First-principles data

- BaCdTiSe4 (P4/nbm): r2SCAN+SOC average volume per atom 32.1 Å³ per atom
- Pb2SnCl6 (R-3m): DFT-LDA average volume per atom 27.5 Å³ per atom
- Ba2CN2BrI (Cm): MACE-MPA-0+D3(BJ) (machine-learned potential) average volume per atom 28.3 Å³ per atom
- W2Ru3Ir3 (P-6m2): HSE06 hybrid DFT average volume per atom 14.0 Å³ per atom
- Na2HgO2 (I4/mmm): PBEsol+D3 average volume per atom 14.7 Å³ per atom; vs experiment: volume = 15.58 Å³/atom (diffraction)
- Ga3AlAsSb3 (Pmm2), -1.2% biaxial strain in the (100) plane: r2SCAN meta-GGA average volume per atom 26.8 Å³ per atom
- TiRu3C2N2 (I4/mmm): PET-MAD-S 1.6 (machine-learned potential) average volume per atom 9.9 Å³ per atom
- 4H-tin disulfide (P63mc): r2SCAN+D3(BJ) average volume per atom 23.0 Å³ per atom
- NaGaAs (C2/m), at p = 6 GPa: BLYP+D3(BJ) average volume per atom 19.6 Å³ per atom
- cadmium germanium nitride (R-3m): r2SCAN meta-GGA average volume per atom 16.3 Å³ per atom
- Mg2Zn2S3Se (Pm), uniaxial strain ε = -1.6% along [010]: PBEsol+D3(BJ) average volume per atom 20.9 Å³ per atom
- AgHg2InSe4 (Cm): r2SCAN meta-GGA average volume per atom 28.8 Å³ per atom
- AlB2-type tantalum diboride (P6/mmm), uniaxial strain ε = -3% along [11-20]: DFT (PBEsol) average volume per atom 8.9 Å³ per atom; vs experiment: unstrained TaB2 (P6/mmm): volume = 8.98 Å³/atom (diffraction)
- SiC (I212121): r2SCAN meta-GGA average volume per atom 11.0 Å³ per atom; vs experiment: SiC (R3m): volume = 10.34 Å³/atom (diffraction)
- TiRh5 (Cmmm), uniaxial strain ε = +1% along [001]: HISS average volume per atom 13.6 Å³ per atom
- RbScC2S4O2 (P-1): r2SCAN meta-GGA average volume per atom 20.3 Å³ per atom
- Ga2AlAsSb2 (P3m1): BEEF-vdW average volume per atom 28.5 Å³ per atom
- chalcopyrite zinc silicon nitride, (001) plane strained biaxially by +2.4%: BEEF-vdW average volume per atom 10.8 Å³ per atom
- Li3NbS3Te (R3m): TM (remark: doubtful: the cell isn't fully relaxed) average volume per atom 27.6 Å³ per atom
- Zn3BiI3 (Pm): DFT (PBEsol) average volume per atom 34.6 Å³ per atom
- α-SnO (P4/nmm), -1% uniaxial strain along [110]: rVV10 average volume per atom 18.6 Å³ per atom; vs experiment: unstrained SnO (P4/nmm): volume = 17.46 Å³/atom (diffraction)
- YCuSi (P-6m2): DFT (PBEsol) average volume per atom 18.0 Å³ per atom; vs experiment: YCuSi (P63/mmc): volume = 18.49 Å³/atom (diffraction)
- NbS (I41md): DFT (PBEsol) average volume per atom 15.2 Å³ per atom; vs experiment: NbS (P-6m2): volume = 15.55 Å³/atom (diffraction)
- LaNi2Mg (R-3m): r2SCAN meta-GGA average volume per atom 19.6 Å³ per atom